DFT results

## AgHg2AlS4 (I-42m, #121)
r²SCAN+rVV10 results
calculated Eg: 0.88 eV

## NaScGe2O6 (C2/c)
DFT-PBE results
calculated Eg: 3.55 eV

## Cu6SnWS8 (P-4m2, #115)
DFT-HSE06 results
calculated Eg: 0.58 eV

## CaCdO2 (I4_1/amd, #141)
DFT-HSE06 results
calculated Eg: 2.53 eV
measured: Cd0.5Ca0.5O (alloy, Fm-3m): optical gap 2.83 eV

## LiCuGa2Se4 (Pc, #7)
DFT-HSE06 results
calculated Eg: 2.23 eV

## RaHfN2 (P4/nmm, #129)
DD-r²SCANH with spin-orbit coupling results
calculated Eg: 2.33 eV

## SnSi3S8 (P1, #1)
DFT-HSE06 results
calculated Eg: 3.67 eV

## As2SeS2 (C2, #5)
DFT-HSE06 results
calculated Eg: 1.93 eV
measured: As2SeS2 (amorphous): optical gap 1.79 eV (298 K, glass; edge at 15% transmission, 0.178 cm thick (absorption about 8 cm-1), optical transmission)

## Bi2O2Se (I4/mmm)
DFT-r2SCAN results
calculated Eg: 0.83 eV

## KLaSiSe4 (P21)
DFT-HSE06 results
calculated Eg: 2.99 eV

## AsTeO4F (P4/n, #85)
r²SCAN+rVV10 results
calculated Eg: 3.97 eV

## Fe2CrBr6 (Pnnm, #58)
r²SCAN+U+rVV10 results
calculated Eg: 0.83 eV

## CuI (P3m1)
DFT-HSE06 results
calculated Eg: 2.95 eV
measured: CuI (F-43m): band gap 3.1 eV (approximate value)

## thallium tetrafluoroaluminate (P4/mmm, #123)
DFT-HSE06 results
calculated Eg: 5.46 eV

## Cd2Sb3Br (C2/c, #15)
DFT-HSE06 results
calculated Eg: 1.35 eV

## PHF2 (P212121)
r²SCAN+D4 results
calculated Eg: 3.49 eV

## Au2In2Sn (P63/mmc)
DFT-r2SCAN results
calculated Eg: 0.00 eV

## ScZr2NbAu2 (P4/mmm)
DFT-r2SCAN results
calculated Eg: 0.00 eV

## PtSnI6 (R-3, #148)
DFT-HSE06 results
calculated Eg: 0.59 eV

## Sr7Pt3 (P6_3mc, #186)
DFT-PBEsol results
calculated Eg: 0.00 eV

## CaYON (P2_1/c, #14)
DFT-PBE results
calculated Eg: 1.33 eV

## LaNbO4 (I41/a)
DD-r²SCANH with spin-orbit coupling results
calculated Eg: 6.71 eV
measured: LaNbO4 (C2/c): optical gap 4.35 eV (from a fit that allows for excitons, at an unstated temperature, by diffuse reflectance, on a powder)

## KSrSb (Pnma, #62)
r²SCANh results
calculated Eg: 2.32 eV

## K2Tl8Se5 (C2, #5)
r²SCAN+rVV10 results
calculated Eg: 0.27 eV

## HfTiNi6 (P6_3/mmc, #194)
DFT-r2SCAN results
calculated Eg: 0.00 eV

## LiCuS (P-43m, #215)
DFT-HSE06 results
calculated Eg: 2.52 eV
measured: LiCuS (phase not stated): optical gap 2.5 eV (assuming forbidden direct transition, sputtered film, optical transmission and reflection)

## Ta5BAs3 (P6_3/mcm, #193)
DFT-PBE results
calculated Eg: 0.00 eV

## Cu2PtAl (F-43m, #216)
DFT-PBE results
calculated Eg: 0.00 eV

## vanadium(II) fluoride (Pa-3, #205)
r²SCAN+U results
calculated Eg: 2.58 eV

## SrCaSi (F-43m, #216)
DFT-HSE06 results
calculated Eg: 0.90 eV

## Mg4TlBi3 (P4/mmm, #123)
DFT-HSE06 results
calculated Eg: 0.22 eV

## LaCr12B6 (R-3m, #166)
DFT-PBEsol results
calculated Eg: 0.00 eV